According to GGA-PBEsol, tetragonal NpCuPO (space group No. 129) has a mean atomic volume of 14 A^3/atom. As measured, NpCuPO (P4/nmm) has a volume of 14.57 Å³/atom (100 K, diffraction). According to GGA-PBEsol, trigonal MgBeZn2Te4 (space group No. 156) has a mean atomic volume of 28 A^3/atom. At the r2SCAN meta-GGA level, tetragonal Ta5WCo4 (space group No. 123) shows a mean atomic volume of 15 A^3/atom. At the SevenNet-l3i5 (machine-learned potential) level, cubic Cu3HgTe4 (space group No. 215) shows a mean atomic volume of 25 A^3/atom. At the r2SCAN meta-GGA level, Sr2Au6Sn (space group Fm-3m) shows a mean atomic volume of 24 A^3/atom. According to r2SCAN meta-GGA, monoclinic Sr2LuBiO6 (space group No. 12) (-0.8% equibiaxial strain in (010)) has a mean atomic volume of 15 A^3/atom. At the r2SCAN meta-GGA level, delta-uranium(VI) oxide shows a mean atomic volume of 18 A^3/atom. Experimentally, it has a volume of 18.06 Å³/atom (diffraction). According to GGA-PBEsol, rhombohedral Mn2NiMoO6 (space group No. 146) (6 GPa) (remark: doubtful) has a mean atomic volume of 9 A^3/atom. At the SevenNet-l3i5 (machine-learned potential) level, Mn5FeCo4 (space group P4/mmm) shows a mean atomic volume of 11 A^3/atom. At the GGA-PBEsol level, monoclinic Li2NiBr5 (space group No. 8) (+0.8% equibiaxial strain in (010)) shows a mean atomic volume of 25 A^3/atom. According to rVV10, triclinic Pb4H6Cl10Si4 (space group No. 2) has a mean atomic volume of 25 A^3/atom. At the DFT-LDA level, orthorhombic BaCa3O4 (space group No. 65) shows a mean atomic volume of 15 A^3/atom. At the r2SCAN+rVV10 level, tetragonal V7Fe (space group No. 139) shows a mean atomic volume of 13 A^3/atom. According to TPSS, SrZrTeO6 (space group P312) (at 9 GPa) has a mean atomic volume of 14 A^3/atom. At the vdW-DF3-opt2 level, monoclinic Au2GeSe3 (space group No. 8) shows a mean atomic volume of 25 A^3/atom. At the rev-vdW-DF2 level, NbW2S5Te (space group Cm) (-1% biaxial strain in the (010) plane) shows a mean atomic volume of 19 A^3/atom.